DFT results

GeSi2O6 in C222, no. 21 (ε_[010] = +0.5%, uniaxial) was studied in PET-OMAD-S (machine-learned potential), where its atomic volume equals 14.7 Å³/atom.

PbSe in Cmcm (at 4 GPa) was studied in rev-vdW-DF2, where its atomic volume equals 26.3 Å³/atom. Measurements on PbSe (Fm-3m) at ambient pressure find a volume of 28.71 Å³/atom (diffraction).

Within DFT (r2SCAN), TaP in P-6m2, no. 187 (under biaxial strain of -1.5% in the (11-20) plane) is found to have an atomic volume of 15.5 Å³/atom.

Within DFT (PBEsol), half-Heusler MgCuBi in F-43m, no. 216 is found to have an atomic volume of 21.2 Å³/atom.

Within r2SCAN+rVV10, W4S3Se2Te3 in Pm, no. 6 (under biaxial strain of -1.5% in the (001) plane) is found to have an atomic volume of 22.6 Å³/atom.

TaHfSi2 in R-3m, no. 166 was studied in DFT (PBE), where its atomic volume equals 18.1 Å³/atom.

Pb3ZrTi2O9 in Pmm2, no. 25 was studied in vdW-DF-C09, where its atomic volume equals 13.2 Å³/atom.

Within DFT (PBE), CsSrI3 in Pm-3m, no. 221 is found to have an atomic volume of 54.1 Å³/atom.

Within PET-OMat-S (machine-learned potential), AlNb2AsS4 in P-3m1, no. 164 is found to have an atomic volume of 19.1 Å³/atom.

Sr2HfZrO6 in C2/m, no. 12 was studied in SevenNet-l3i5 (machine-learned potential), where its atomic volume equals 14.2 Å³/atom.

Within PBE+D3(BJ), WNbS3Te in P-6m2 (-1.6% uniaxial strain along [11-20]) is found to have an atomic volume of 19.1 Å³/atom.

Within DFT (PBEsol), Sr4As2O in I4/mmm, no. 139 (ε_[110] = +1.5%, uniaxial) is found to have an atomic volume of 27.1 Å³/atom.

AgBiSe2 in P3m1, no. 156 was studied in DFT (PBEsol), where its atomic volume equals 30.3 Å³/atom. When AgBiSe2 (R-3m) is measured, the volume is 24.77 Å³/atom (diffraction).

Within DFT (LDA), epsilon-FeSi-type NiSi is found to have an atomic volume of 10.9 Å³/atom. In the lab, NiSi (Pnma) shows a volume of 12.09 Å³/atom (diffraction).

InAl4P3As2 in R3m, no. 160 (under biaxial strain of +1.6% in the (0001) plane) was studied in DFT (PBE), where its atomic volume equals 23.5 Å³/atom.

Ga2AsSb in P3m1 was studied in PBE+D3(BJ), where its atomic volume equals 25.8 Å³/atom.

Al2B3N5 in C2 (-3% biaxial strain in the (001) plane) was studied in PET-OMAD-S (machine-learned potential), where its atomic volume equals 7.2 Å³/atom.

Sn2GeTe3 in P-3m1 (-1% biaxial strain in the (11-20) plane) was studied in DFT (PBE), where its atomic volume equals 30.6 Å³/atom.

HfNbP2 in P-3m1, no. 164 (ordering with P-3m1 symmetry, 25% of pairs unlike) was studied in PET-MAD-S 1.6 (machine-learned potential), where its atomic volume equals 17.1 Å³/atom.

Within PBE+U, Ag2CrO2F in C2/m, no. 12 is found to have an atomic volume of 13.7 Å³/atom.

Within DFT (LDA), zinc-blende SiGe in F-43m (at 2 GPa) is found to have an atomic volume of 20.3 Å³/atom.

Within DFT (r2SCAN), rock-salt LiBr in Fm-3m, no. 225 (at a pressure of 1.5 GPa) is found to have an atomic volume of 19.4 Å³/atom. Experiment gives LiBr (Fm-3m) at ambient pressure a volume of 20.81 Å³/atom (diffraction).

VTe2 in Pa-3 was studied in DFT (PBEsol), where its atomic volume equals 24.3 Å³/atom. Experiment gives VTe2 (C2/m) a volume of 24.47 Å³/atom (diffraction).

Sr2RuSnO6 in C2/m was studied in MACE-MPA-0 (machine-learned potential), where its atomic volume equals 13.3 Å³/atom.